trigonal RhCo6Ni5 [P3m1], uniaxial strain ε = +0.8% along [0001] by MACE-MPA-0 (machine-learned potential) -> volume 11 Å³ per atom
monoclinic In7AlN8 [Pm], under biaxial strain of +1% in the (001) plane by PET-OMAD-S (machine-learned potential) -> total energy per atom referenced to zero strain 2.299 meV/atom, ⟨σ_∥⟩ (tension positive) 2.470 GPa
SnGeS4 [P-421m] by PBEsol -> enthalpy of formation -0.2 eV/atom
triclinic K2Li8TaNbO10 [P1] by PET-OMat-S (machine-learned potential) -> volume 11 Å³ per atom
monoclinic HfVS4 [Pc] by SCAN -> total magnetic moment per atom 0.2 μB per atom
Heusler Ni2MnGe [Fm-3m] by CHGNet 0.3.0 (machine-learned potential) -> lowest ω_opt(Γ) (< 0 if imaginary) 14.97 1/cm
hexagonal W3ReS8 [P-6m2], at a pressure of 4.5 GPa by optB88-vdW -> N(E) within ~0.4 eV of E_F 0.253 states/eV per atom
tetragonal HZO [P-4m2] by AM05 -> volume 11 Å³ per atom
orthorhombic NbOTe [Cmmm] by PET-OMat-S (machine-learned potential) -> lowest ω_opt(Γ) (< 0 if imaginary) 77.69 1/cm
triclinic AuIn2Sb2 [P-1] by PBEsol -> enthalpy of formation -0.1 eV/atom
tetragonal RbKNb2O6 [P4/mmm], uniaxial strain ε = -1.6% along [001] by PBEsol -> total energy per atom referenced to zero strain 4.152 meV/atom, uniaxial normal stress (compression negative) -6.590 GPa
InGaSe2, sheet by r²SCAN (remark: doubtful) -> valence band maximum below the vacuum level 6.0 eV
In4P3Sb [Amm2] by PBE -> B_0 51 GPa
rhombohedral scandium aluminate [R32], at a pressure of 8 GPa by PBEsol -> volume 10 Å³ per atom [experimental value: ScAlO3 (Pnma) at ambient pressure: volume 9.30 Å³/atom (283 K, diffraction)]
ScGe2SbSe5 [P3m1] by HSE06 -> theoretical band-gap energy 1.0 eV
monoclinic SnGeSi2O8 [Pm], under biaxial strain of -1% in the (010) plane by r²SCAN -> theoretical band-gap energy 2.9 eV
NaGaSSe, sheet by PBEsol (remark: doubtful) -> E_vac − E_F 7.3 eV
rhombohedral CdFe2TiO6 [R3] by PBE+U -> cell parameter a 5.248 angstrom, cell length c 14.13 angstrom
TiNi2Al [Fm-3m] by MACE-MPA-0 (machine-learned potential) -> B_0 156 GPa
monoclinic InAlO3 [Cm], under biaxial strain of -3% in the (001) plane by GW (G₀W₀@PBE) -> theoretical band-gap energy 3.4 eV
orthorhombic Hf4Zr3Mn [Pmm2], shear strain of +1.12% between the [001] and [010] directions by PBE -> mean nearest-neighbour (NN) spacing 3.015 angstrom, shortest Hf–neighbor distance in the first coordination shell 2.930 angstrom, distance from hafnium to the furthest atom in its first coordination sphere 3.240 angstrom
trigonal HfReS3Se [P3m1], shear strain of +4.5% between the [1-100] and [0001] directions by rev-vdW-DF2 -> N(E) within ~0.2 eV of E_F 0.456 states/eV per atom
tetragonal Ti2WAl9 [P4/mmm] by PBEsol -> volume 15 Å³ per atom
orthorhombic Ga4PAs3 [Amm2], +3.6% axial strain along [100] at fixed cross-section by GFN1-xTB (tight binding) -> total energy per atom referenced to zero strain 9.430 meV/atom, uniaxial normal stress (compression negative) 3.420 GPa
copper(I) sulfate, sheet by PBE -> theoretical smallest direct gap 2.385 eV
monoclinic InScAl2O6 [P21/c] by PBE -> B_0 130 GPa
rhombohedral CdCoC2S6 [R-3] by PBE -> total magnetic moment per atom 0.1 μB per atom
hexagonal ScNbSe4 [P-6m2] by r2SCAN+SOC (remark: doubtful: it includes the strain energy of another functional's geometry) -> enthalpy of formation -1.0 eV/atom
hexagonal Ti5Ge3 [P63/mcm], uniaxial strain ε = -1% along [1-100] by PET-OMAD-S (machine-learned potential) -> total energy per atom referenced to zero strain 0.903 meV/atom, uniaxial normal stress (compression negative) -1.827 GPa
orthorhombic Ba4La2Fe7O15 [Cmmm] by PBE+U -> maximum local spin moment 4.090 μ_B
Cd6S5Se [P-4m2] by PBEsol -> elastic constant C13 53.34 GPa, elastic constant C33 72.05 GPa, elastic constant C44 25.25 GPa, Poisson's ratio (Voigt–Reuss–Hill average) 0.369, v_L (polycrystal) 4.063 km s⁻¹, transverse sound velocity v_t of the polycrystalline aggregate 1.852 km s⁻¹
rhombohedral K2BiSbO6 [R3], under biaxial strain of -1.5% in the (10-10) plane by PBE -> theoretical band-gap energy 1.5 eV